crystal	symmetry	case	functional	remark	result	experiment
SbTe3	P4/mmm, tetragonal	-	DFT (LDA)	-	lowest zone-center optical phonon frequency (negative if imaginary) 40.59 1/cm	-
L12 scandium trialuminide	-	-	DFT (r2SCAN)	-	V/N 17.1 Å³/atom	-
RaMgPH	P3m1	-	DD-r²SCANH	-	calculated bandgap energy 3.12 eV	-
SiN2	Pa-3	+0.5% uniaxial strain along [110]	DFT (LDA)	-	calculated lowest direct bandgap 5.598 eV	-
NiPd2Zn	Fm-3m, cubic	-	DFT (PBEsol)	-	magnetization M 0.13 μB per atom	-
ordered Mo0.75W0.25S3	P4, tetragonal	-	r²SCAN+D3(BJ)	doubtful: the cell and its end members may not have kept one structure	mixing enthalpy with respect to P4/ncc WS3 and P4/ncc MoS3 -0.116 meV per atom	-
strontium nitride bromide	R3m, rhombohedral	-	DFT (PBEsol)	-	c33 100.0 GPa; c44 22.18 GPa; Poisson's ratio ν_H in the Hill approximation 0.263; speed of sound (longitudinal, polycrystalline) 4.274 km/s; speed of sound (shear waves, polycrystal) 2.423 km/s; θ_D from the mean sound velocity 278.8 K	-
YV2Ge2	I4/mmm, tetragonal	-	hybrid DFT (HSE06)	-	formation energy from the elements -0.67 eV atom⁻¹	-
NaCuHgSiS4	I-4, tetragonal	-	PET-MAD-S 1.6 (machine-learned potential)	without LO-TO splitting	highest phonon wavenumber at q = 0 (without LO–TO splitting) 496 1/cm	-
Ba2MgSb2	P-3m1, trigonal	-	DFT (PBEsol)	-	crystallographic density D_x 4.763 g/cm^3; ⟨d_NN⟩ 3.313 angstrom; cell length a 5.530 angstrom; c 7.143 angstrom; avg. NN distance at the Mg site (12 neighbors) 3.642 angstrom	-
K2CaZrS4	P2/m, monoclinic	-	evGW0@r²SCAN	-	calculated lowest direct bandgap 2.968 eV	-
SrCaSn2S4	P2/m, monoclinic	-	DFT (r2SCAN)	-	V/N 25.4 Å³/atom	-
Sc6As3TeSe2	C2/m	-	DFT (r2SCAN)	-	cell length a 6.770 angstrom; b 11.72 angstrom; c 6.841 angstrom; crystallographic density D_x 5.057 g/cm^3; ⟨d_NN⟩ 2.700 angstrom; conventional unit-cell parameter β 109.3 °	-
inverse Heusler Fe2CoGa	-	-	BEEF-vdW	-	average DOS within approximately ±0.2 eV of the Fermi level 0.893 states/eV per atom; ⟨v_F⟩ 2.815 10⁵ m/s; electron spin polarization in an energy window around E_F -44.73 %; maximum spin magnetic moment on a single atom 2.581 μB	-
PtFe2Pd	P4/mmm	-	mBEEF	-	magnetization M 1.76 μB per atom	-
La2CdSi2	Immm	-	DFT (PBEsol)	-	ρ(300 K) 85.8 μΩ cm	-
HfSnGe2O8	Cmm2	-	DFT (r2SCAN)	-	harmonic average of the effective mass of holes over crystal directions 1.709 mₑ	-
Si2Se2SO	C2, monoclinic	-	DFT (r2SCAN)	-	average high-frequency dielectric constant 4.572; static refractive index n(0) averaged over directions 2.138	-
MgIn2Se4	P-42m	-	MS2	doubtful: it includes the strain energy of another functional's geometry	formation energy from the elements -0.79 eV atom⁻¹	-
Ti2CSi MAX phase	-	(0001) in-plane biaxial strain of +0.5%	DFT (r2SCAN)	-	elastic strain energy 0.707 meV per atom; average of the two in-plane principal stresses (tension taken as positive) 1.675 GPa	-
LaCo2Si2	Fmmm, orthorhombic	-	AM05	-	average DOS within approximately ±0.4 eV of the Fermi level 0.796 states/eV per atom	-
Ge3Si2C3	Fmm2, orthorhombic	-	DFT (r2SCAN)	-	V/N 13.4 Å³/atom	-
MnBeZn2O4	I-42m, tetragonal	-	DFT (r2SCAN)	-	formation energy from the elements -1.99 eV atom⁻¹	-
BaPdInSi2	I4mm	-	SevenNet-l3i5 (machine-learned potential)	-	lowest zone-center optical phonon frequency (negative if imaginary) 50.09 1/cm	-
TaRh2B4	Immm, orthorhombic	+0.75% axial strain in the [001] direction	r²SCAN+D3(BJ)+SOC	-	average DOS within approximately ±0.2 eV of the Fermi level 0.208 states/eV per atom; elastic strain energy 0.736 meV per atom; uniaxial stress (tension positive) 3.513 GPa	-
Ag2B2STe2Se	C2	-	DFT (r2SCAN)	without LO-TO splitting	highest phonon wavenumber at q = 0 (without LO–TO splitting) 626 1/cm	-
B1 scandium monoselenide	-	(001) in-plane biaxial strain of +1%	hybrid DFT (HSE06)	without LO-TO splitting	highest phonon wavenumber at q = 0 (without LO–TO splitting) 252 1/cm	-
Ta2V3	Fmmm, orthorhombic	at 4 GPa	DFT (r2SCAN)	-	cell length a 3.154 angstrom; b 4.515 angstrom; c 21.02 angstrom; crystallographic density D_x 11.43 g/cm^3; ⟨d_NN⟩ 2.538 angstrom; shortest Ta–neighbor distance in the first coordination shell 2.680 angstrom	-
MoCu6Zn	P4/mmm, tetragonal	-	DFT (PBEsol)	without LO-TO splitting	highest phonon wavenumber at q = 0 (without LO–TO splitting) 251 1/cm	-
YNbGe	P4/nmm, tetragonal	-	DFT (r2SCAN)	doubtful: the cell is unstable against strain in DFT	c11 128.2 GPa; c12 136.3 GPa; c13 63.02 GPa; c33 187.9 GPa; c44 66.21 GPa	-
TaMo5	Cmmm, orthorhombic	-	HISS	without LO-TO splitting	highest phonon wavenumber at q = 0 (without LO–TO splitting) 305 1/cm	-
Ag2HgI4	P-42m	-	r²SCAN+D3(BJ)-ATM	-	calculated bandgap energy 1.41 eV	Ag2HgI4 (I-4): band gap 2.45 eV (nanostructure, diffuse reflectance)